According to r²SCAN+D3(BJ), scandium iodide (space group R-3) ((0001) in-plane biaxial strain of +1.5%) has an atomic volume of 39.2 Å^3/atom. At the r²SCAN+SOC level, TaNb2C3 (space group Immm) shows an atomic volume of 11.2 Å^3/atom. According to PET-OMat-S (machine-learned potential), ordered CsPbI2.5Br0.5 (space group Amm2) has an atomic volume of 49.1 Å^3/atom. At the MACE-MPA-0 (machine-learned potential) level, NbAgCo3Ni (space group R3m) shows an atomic volume of 12.8 Å^3/atom. At the r²SCAN+rVV10 level, Zn2P (space group Fm-3m) shows an atomic volume of 16.9 Å^3/atom. At the DFT-HSE06 level, Ga6PAs4Sb (space group P3m1) shows an atomic volume of 23.4 Å^3/atom. At the SevenNet-0 (machine-learned potential) level, ordered Sn0.5Si1.5GeC (space group Pmm2) (remark: doubtful: it relaxed to a cell whose proportions differ from the given one's by over 8%) shows an atomic volume of 16.3 Å^3/atom. At the DFT-HSE06 level, Sn2Ag (space group P63/mmc) shows an atomic volume of 24.0 Å^3/atom. At the PBEsol+D3(BJ) level, calcium fluorobromide (space group F-43m) shows an atomic volume of 21.1 Å^3/atom. At the DFT-HSE06 level, BaPtSn (space group P-6m2) shows an atomic volume of 29.9 Å^3/atom. According to DFT-PBEsol, InSn3N (space group Pm-3m) has an atomic volume of 21.8 Å^3/atom. According to DFT-PBEsol, ordered Rb2PdAs1.5P0.5 (space group Pm) has an atomic volume of 29.4 Å^3/atom. At the AM05 level, PtRhTi (space group Imm2) shows an atomic volume of 14.5 Å^3/atom. At the DFT-r2SCAN level, SrMgIn4Pd2 (space group Immm) shows an atomic volume of 23.1 Å^3/atom. At the DFT-HSE06 level, V5Ga (space group Cmmm) shows an atomic volume of 13.3 Å^3/atom. At the DFT-PBEsol level, HfGe (space group Fm-3m) shows an atomic volume of 19.3 Å^3/atom. According to DFT-PBEsol, ordered In0.5Al0.5N (space group P3m1) has an atomic volume of 12.9 Å^3/atom. According to DFT-PBEsol, InPdTi6 (space group Pm-3) has an atomic volume of 16.4 Å^3/atom. At the r²SCAN+SOC level, SnIn2CaO6 (space group R3) (under 9 GPa pressure) shows an atomic volume of 12.4 Å^3/atom. At the DFT-PBEsol level, V3SnN (space group Pm-3m) shows an atomic volume of 12.6 Å^3/atom. According to HISS, CuNi4Y (space group F-43m) has an atomic volume of 13.1 Å^3/atom. At the DFT-r2SCAN level, KZnHgGaSe4 (space group I-4) shows an atomic volume of 28.4 Å^3/atom. According to r²SCAN+D3(BJ)-ATM, Sn2ZrTiS4Se4 (space group C2/m) has an atomic volume of 24.0 Å^3/atom. According to DFT-r2SCAN, Cu2Nb (space group Immm) has an atomic volume of 13.7 Å^3/atom. At the DFT (LDA) level, B6P2AsSb3 (space group P3m1) ((10-10) in-plane biaxial strain of -2.4%) shows an atomic volume of 14.2 Å^3/atom. At the DFT-r2SCAN level, Ga2Fe2Ge (space group P-3m1) (remark: not the ground state) shows an atomic volume of 14.9 Å^3/atom. According to DFT-PBEsol, indium (space group I4/mmm) (+1% [001] uniaxial strain) has an atomic volume of 25.5 Å^3/atom. Experiment gives unstrained In (I4/mmm) a volume of 26.14 Å³/atom (diffraction). According to DFT-r2SCAN, ScAg4Al (space group F-43m) has an atomic volume of 18.5 Å^3/atom. According to DFT-r2SCAN, TlLiGeF6 (space group P312) has an atomic volume of 15.4 Å^3/atom. According to DFT-HSE06, ordered Sr0.5Ca0.5La2CSn (space group I4/mmm) has an atomic volume of 28.2 Å^3/atom. At the DFT-HSE06 level, ordered In0.2Ga0.4Al0.4N (space group Imm2) shows an atomic volume of 11.7 Å^3/atom. At the r²SCAN+D4 level, GaZn2PN4 (space group I-4) ((001) in-plane biaxial strain of +1%) shows an atomic volume of 10.6 Å^3/atom.